Computed values

Q: What does PET-OMat-S (machine-learned potential) give for Hg5Se4Te (Immm) (remark: without LO-TO splitting)?
A: The ω<sub>max</sub>(Γ) is 131 cm-1.

Q: What does r²SCAN+D3(BJ) give for Y<sub>2</sub>CI<sub>2</sub> (#164)?
A: The single-crystal elastic constant C33 is 43.28 GPa, the single-crystal elastic constant C44 is 8.58 GPa and the Hill-averaged Poisson ratio is 0.255.

Q: What does DFT-r2SCAN give for Ba<sub>2</sub>AgLiTe<sub>2</sub>F<sub>2</sub> (#115) (shear strain of +2.25% between the [001] and [100] directions)?
A: The 50th-percentile optical transition energy is 5.324 eV, the strain-induced change in total energy is 1.118 meV per atom and the shear stress τ is 0.647 GPa.

Task: estimate the DFT-r2SCAN result for Ir4Rh4Zn4MgAl3 (P-42m).
Answer: cell volume per atom 13.5 A^3/atom

Task: estimate the DFT-PBEsol result for Mn<sub>2</sub>IrCo<sub>2</sub>PtAl<sub>2</sub> (#115).
Answer: speed of sound (shear waves, polycrystal) 2.879 km/s and Debye temperature from elastic constants 411.7 K

Task: estimate the HSEsol result for Au<sub>4</sub>Ge (#125).
Answer: D(E) averaged from about 0.2 eV below to about 0.2 eV above E<sub>F</sub> 0.146 states/eV per atom

Task: estimate the HSE06+D3 result for tetragonal BiOBr (P4/nmm) (-1.5% biaxial strain in the (001) plane).
Answer: strong optical absorption onset E<sub>onset</sub> at 10 μm⁻¹ 4.559 eV, reflectance (589 nm) 16.93 %, 589 nm refractive index 2.398, k (589 nm) 0.000, 193 nm refractive index 2.727 and k (193 nm) 2.118
As measured, BiOBr (layered BiOBr, P4/nmm) has a refractive index of 2.2 (nanostructure, at 1550 nm, in the basal plane, spectral ellipsometry).

Task: estimate the HISS result for LaMgGa (#194).
Answer: D(E) averaged from about 0.2 eV below to about 0.2 eV above E<sub>F</sub> 0.321 states/eV per atom

Q: What does DFT-r2SCAN give for Mg<sub>2</sub>HfZrN<sub>4</sub> (#10) (remark: doubtful)?
A: The electron effective mass is 0.37 m₀.

Q: What does PBEsol+DMFT give for PdInF<sub>6</sub> (#14)?
A: The largest paramagnetic-state d-shell local moment at long times is 0.594 Bohr magnetons, the largest instantaneous d-shell magnetic moment is 1.218 Bohr magnetons and the quasiparticle mass enhancement 1/Z is 2.212.

Q: What does DFT-HSE06 give for thortveitite (Sc2Si2O7) (C2/m) (at 10 GPa)?
A: The strong optical absorption onset E<sub>onset</sub> at 10 μm⁻¹ is 7.353 eV, the reflectance (589 nm) is 7.552 %, the 589 nm refractive index is 1.758, the k (589 nm) is 0.000, the 193 nm refractive index is 2.030 and the k (193 nm) is 0.000.
Experiment gives Sc2Si2O7 (thortveitite, C2/m) at ambient pressure a refractive index of 1.756 (single crystal, at 589 nm, least principal value).

Q: What does r²SCAN+D3(BJ) give for Ga<sub>2</sub>Al<sub>4</sub>Sb<sub>5</sub>As (#8)?
A: The calculated lowest direct band-gap energy E<sub>dir</sub> is 0.834 eV.

Q: What does BLYP give for HfTa<sub>3</sub>Mo<sub>4</sub> (#123)?
A: The D(E) averaged from about 0.2 eV below to about 0.2 eV above E<sub>F</sub> is 0.910 states/eV per atom.

Task: estimate the mBJ result for MgTaVO<sub>6</sub> (#8) (remark: doubtful).
Answer: m<sub>h</sub>* (harmonic average over directions) 2.799 m₀

Q: What does evGW@r²SCAN give for SnBr2 (Pnma) (-1.5% uniaxial strain along [001])?
A: The calculated bandgap is 3.82 eV.
Experiment gives unstrained SnBr2 (Pnma) a band gap of 3.4 eV.

Q: What does DFT-r2SCAN give for BeCu2PbTe4 (I-4)?
A: The cell volume per atom is 27.9 A^3/atom.